Computed values

1. HfSn2S6 [R-3]: HSE06+D3 calculated smallest direct gap 1.994 eV
2. Zn4SeS3Cl4 [P1]: DFT (PBEsol) elastic Debye temperature 228.6 K
3. Ba2SrIn2P4 [C2/m]: HSE06 hybrid DFT mean distance from P to its nearest neighbour 2.564 Å
4. Zn2SnGeP4 [I-4]: PET-OMat-S (machine-learned potential) volume 21.8 Å³/atom
5. PtCdAgZn [P4mm]: r2SCAN meta-GGA resistivity at 300 K 8.0 μΩ cm
6. TiRuRhAl [P4mm]: HSE06 hybrid DFT calculated band gap 0.00 eV
7. Al8Si [I4/mmm]: HSE06 hybrid DFT calculated band gap 0.00 eV
8. In2PbBr2I2 [C2/m], +2.4% biaxial (100) strain at constant perpendicular cell length: M05 calculated band gap 3.08 eV
9. Rb2SeF6 [Fm-3m]: r2SCAN+D3(BJ) (remark: doubtful: it includes the strain energy of another functional's geometry) formation energy -2.39 eV/atom
10. InS [R3m]: HSE06+D3(BJ) volume 25.2 Å³/atom [lab value: InS (Pnnm): volume = 23.29 Å³/atom (diffraction)]
11. RhCu3 [Pmmm], using the AuCu3 cell parameters: r2SCAN meta-GGA mean distance to the nearest neighbour 2.605 Å, mean distance from the Rh site to its 12 nearest neighbours 2.662 Å
12. RbLiCdSeS [C2221]: r2SCAN meta-GGA electron effective mass 0.24 m_e
13. epsilon-InSe [P-6m2], -3% [0001] uniaxial strain, lateral dimensions fixed: HSE06+D3 calculated band gap 1.03 eV [lab value: unstrained InSe (P-6m2): band gap = 1.31 eV (4 K, near-band-edge photoluminescence peak)]
14. Ag2CdSiSeTe3 [Cm], biaxially strained by -2.4% in the (100) plane: TASK calculated band gap 1.35 eV
15. SrPtZn2 [R3m]: r2SCAN meta-GGA density 7.635 g/cm³, mean distance to the nearest neighbour 2.687 Å, lattice constant a 4.401 Å, lattice constant c 16.09 Å, mean distance from the Pt site to its 6 nearest neighbours 2.597 Å
16. Ag2ZnPbS4 [I-4]: SevenNet-0 (machine-learned potential) (remark: without LO-TO splitting) highest zone-center phonon 264 cm-1
17. LuMgNO [P4/mmm], +3% biaxial strain in the (110) plane, other dimensions held: DFT (PBEsol) calculated band gap 0.84 eV
18. Cd5MgS4Se2 [P-3m1]: PET-OMAD-S (machine-learned potential) (remark: without LO-TO splitting) highest zone-center phonon 300 cm-1
19. In2B2N2SbAs [Cm]: DFT (PBEsol) density of states within about 0.2 eV of the Fermi level 0.109 states/eV per atom, shear modulus (Hill average) 53.17 GPa, Young's modulus (Hill average) 136.9 GPa, Poisson's ratio (Hill average) 0.287, longitudinal speed of sound in a polycrystal 5.352 km/s, transverse speed of sound in a polycrystal 2.925 km/s
20. Pb3ZnS4 [P4/mmm]: DFT (PBEsol) (remark: without LO-TO splitting) highest zone-center phonon 316 cm-1
21. BaCaCu2Si2 [P-3m1]: HISS calculated band gap 0.00 eV
22. KGeNO [Pmmn]: MACE-MPA-0 (machine-learned potential) formation energy -0.69 eV/atom
23. TiPdPtIn [F-43m]: HISS+SOC density of states within about 0.2 eV of the Fermi level 0.522 states/eV per atom, mean Fermi velocity 4.305 10⁵ m/s
24. BaSe3 [P-42_1m]: DFT (PBEsol) volume 26.9 Å³/atom [lab value: volume = 28.15 Å³/atom (diffraction)]
25. Ti3AlC [Pm-3m]: PBEsol+DMFT largest lasting moment of a d shell in the paramagnet 0.119 μB, largest instantaneous moment of a d shell 1.602 μB, mass enhancement of the quasiparticles 1.180
26. HgZn2Te3 [Imm2]: r2SCAN meta-GGA formation energy -0.44 eV/atom
27. Pb2SSe [C2/m], biaxially strained by -3% in the (001) plane: r2SCAN meta-GGA lattice constant a 13.83 Å, lattice constant b 4.167 Å, lattice constant c 7.644 Å, density 8.083 g/cm³, mean distance to the nearest neighbour 2.969 Å, shortest distance from S to its first shell of neighbours 2.941 Å
28. IrNiSn4 [R-3m]: DFT (PBEsol) density of states within about 0.2 eV of the Fermi level 0.397 states/eV per atom, shear modulus (Hill average) 36.84 GPa, Young's modulus (Hill average) 99.33 GPa, elastic constant C11 153.3 GPa, elastic constant C12 88.49 GPa, elastic constant C13 85.01 GPa
29. Cu3MoAs2 [P-4m2]: r2SCAN meta-GGA formation energy 0.01 eV/atom
30. LaInTe2 [R3m], ε_[11-20] = -1%, uniaxial: r2SCAN meta-GGA lattice constant c 24.80 Å, density 5.552 g/cm³, mean distance to the nearest neighbour 3.277 Å, shortest distance from Te to its first shell of neighbours 3.216 Å, longest distance from Te to its first shell of neighbours 3.607 Å, mean transverse strain 0.303 %
31. Ba2SrNa [F-43m], using the Ba2SrCa cell parameters: r2SCAN meta-GGA electron-phonon coupling constant λ 0.974, electrons' mean free path at 300 K 2.431 nm
32. IrInS [Pmn2_1]: DD-r2SCANH calculated band gap 0.83 eV